{"compound": "K₄MgP₁₄", "space_group": "C2/c, monoclinic", "system": "no spin", "method": "r2SCAN meta-GGA", "formation enthalpy [eV atom⁻¹]": -0.4}
{"compound": "Rb2CdCl4", "space_group": "I4/mmm", "method": "r2SCAN+rVV10", "volume per atom [Å3/atom]": 31}
{"compound": "BeGeN₂", "space_group": "Pmc2₁, orthorhombic", "method": "r2SCAN meta-GGA", "r2SCAN-BTE phonon thermal conductivity at 300 K, maximised over all directions [W/(m·K)]": 116.08}
{"compound": "TiO(NO₃)₂", "space_group": "P2₁/m, monoclinic", "method": "HSE06 hybrid DFT", "calculated bandgap [eV]": 4.2}
{"compound": "DyCuCd", "space_group": "P6̄2m, hexagonal", "method": "r2SCAN meta-GGA", "density [g/cm3]": 9.17, "decomposition energy (negative if stable) [meV atom⁻¹]": -2, "density of states at the Fermi level [per eV per atom]": 0.59}
{"compound": "ordered Mg₀.₅Zn₀.₅S", "space_group": "Pmn2₁, orthorhombic", "method": "HSE06 hybrid DFT", "formation enthalpy [eV atom⁻¹]": -1.3}
{"compound": "AlSbO₄", "space_group": "Pbcn, orthorhombic", "method": "r2SCAN meta-GGA", "net magnetization [Bohr magnetons per atom]": 0.0}
{"compound": "rhombohedral LaCuO₃ (123̄2) surface", "method": "r2SCAN meta-GGA", "surface energy per unit area [J m⁻²]": 1.4}
{"compound": "CaCu₂Sn₂Te₄", "space_group": "I4̄m2, tetragonal", "method": "r2SCAN+rVV10", "calculated bandgap [eV]": 0.1}
{"compound": "RhBi2", "space_group": "P-1", "measured": "RhBi2 (P21/c): volume 24.14 Å³/atom (diffraction)", "method": "optB86b-vdW", "volume per atom [Å3/atom]": 26}
{"compound": "Co₂AlSi₂", "space_group": "P3̄m1, trigonal", "method": "Meep, on r2SCAN", "photomask dense-line image contrast [%]": 95.4, "mask-induced best-focus difference between two pitches [nm]": 5.1}
{"compound": "Be₆SiO₈", "space_group": "Cmc2₁, orthorhombic", "method": "r2SCAN meta-GGA", "net magnetization [Bohr magnetons per atom]": 0.0}
{"compound": "ordered In₀.₅Al₀.₅P (102) surface", "space_group": "I4̄2d, tetragonal", "method": "r2SCAN+rVV10", "surface energy per unit area [J m⁻²]": 1.0}
{"compound": "TaMoN", "space_group": "P4/nmm", "method": "DFT (PBEsol)", "G-modulus [GPa]": 185, "E [GPa]": 466}
{"compound": "Lu₂NiB₃C₃Bi", "space_group": "R3, rhombohedral", "method": "r2SCAN meta-GGA", "calculated bandgap [eV]": 0.0}
{"compound": "Ni₄TaNb₃Sb₄O₂₄", "space_group": "P1, triclinic", "method": "r2SCAN+U", "bulk elastic modulus [GPa]": 165}
{"compound": "Mo3C2", "space_group": "C2/m", "system": "(10-1) surface", "method": "r2SCAN meta-GGA", "surface energy per unit area [J m⁻²]": 1.8}
{"compound": "In₃Sn", "space_group": "Pm3̄m, cubic", "method": "r2SCAN+rVV10", "plasma energy along the a direction [eV]": 9.99, "Drude plasma frequency for E ∥ b [eV]": 9.99, "ħω_p,c [eV]": 9.99, "largest principal value of the plasma frequency tensor [eV]": 9.99}
{"compound": "ZrNbC₂", "space_group": "P4/mmm, tetragonal", "method": "r2SCAN meta-GGA", "density [g/cm3]": 7.15, "decomposition energy (negative if stable) [meV atom⁻¹]": 33, "cohesive energy [eV atom⁻¹]": 7.65, "density of states at the Fermi level [per eV per atom]": 0.30}
{"compound": "Ca₂ScN₂", "space_group": "P3̄m1, trigonal", "system": "spin-orbit: if heavy", "method": "phonons alone in r2SCAN, at 300 K", "ρ_ph(300 K) from r2SCAN with any SOC correction [μΩ-cm]": 6.16, "electron MFP at 300 K (r²SCAN, incl. SOC correction if any) [nm]": 71.6}
{"compound": "V₂MnFe₅", "space_group": "P4/mmm, tetragonal", "method": "r2SCAN meta-GGA", "maximum local magnetic moment [μ_B]": 2.98, "magnetization [T]": 1.27, "magnitude of the spin polarization at the Fermi level [%]": 17}
{"compound": "LiZn₂GaO₄", "space_group": "I4̄, tetragonal", "system": "temperature: 300", "method": "Boltzmann equation in PET-MAD, on a structure that the potential relaxed and DFT didn't", "average lattice thermal conductivity at 300 K from the Boltzmann transport equation with a machine-learned potential [W/(m·K)]": 20.48, "lattice thermal conductivity (LTC) along the highest-LTC direction, MLFF-based BTE, 300 K [W/(m·K)]": 20.99, "lattice contribution to the thermal conductivity at 300 K, minimized over direction (Boltzmann equation, ML interatomic potential) [W/(m·K)]": 19.46, "ratio of largest to smallest principal lattice thermal conductivity at 300 K from the phonon Boltzmann equation with a machine-learnt potential": 1.08, "isotropic average of κ_l at 300 K in the absence of isotopic disorder (MLFF-based Boltzmann transport calculation) [W/(m·K)]": 21.62, "average phonon linewidth-to-frequency ratio at 300 K from the Boltzmann transport equation with a machine-learned interatomic potential [%]": 0.90}
{"compound": "Cs₄Mg₇Ge₆Sb₁₀", "space_group": "R3c, rhombohedral", "method": "r2SCAN+rVV10", "volume per atom [Å3/atom]": 31}
{"compound": "Bi₆TeO₁₂", "space_group": "C2/m, monoclinic", "method": "HSE06 hybrid DFT", "calculated bandgap [eV]": 3.6}
{"compound": "TiO₂-OI", "measured": "formation enthalpy -941.8 kJ/mol (brookite, 298 K)", "method": "r2SCAN meta-GGA", "formation enthalpy [eV atom⁻¹]": -3.3}
{"compound": "Ga4As3P", "space_group": "P-43m", "measured": "Ga4As3P (alloy, F-43m): band gap 1.72 eV (film, photoluminescence)", "method": "HSE06 hybrid DFT", "calculated smallest valence-to-conduction band separation at the same k-point [eV]": 1.61, "calculated band gap including spin-orbit coupling [eV]": 1.51, "density [g/cm3]": 4.99, "decomposition energy (negative if stable) [meV atom⁻¹]": 7}
{"compound": "Mg₁₂Ti₃CO₁₃N", "space_group": "P3m1, trigonal", "system": "wavelength: 555, thickness: 200", "method": "r2SCAN meta-GGA", "minimum principal-axis plasma energy ħω_p,min [eV]": 0.00, "ratio of the second-largest to the largest principal plasma energy": 1, "width of the transparency window above the lowest plasmon [eV]": 0.00, "reflectance R at λ = 555 nm [%]": 10, "localised surface plasmon Q factor (−ε_1/ε_2) for 555 nm light": 0.00, "L*": 39}
{"compound": "AgAlGeTe₄", "space_group": "I4̄, tetragonal", "method": "HSE06+D3", "formation enthalpy [eV atom⁻¹]": -0.2}
{"compound": "rock salt LaP", "space_group": "Fm3̄m, cubic", "method": "HSE06 hybrid DFT", "calculated smallest valence-to-conduction band separation at the same k-point [eV]": 0.49}
{"compound": "Rb₂CaSn", "space_group": "P6₃/mmc, hexagonal", "method": "HSE06+D3", "volume per atom [Å3/atom]": 42}
{"compound": "LaBiTe3", "space_group": "R3m", "method": "optB86b-vdW", "density [g/cm3]": 6.65}
{"compound": "HfNiSi", "space_group": "F-43m", "system": "(100) surface, no spin", "method": "r2SCAN meta-GGA", "surface energy per unit area [J m⁻²]": 2.4}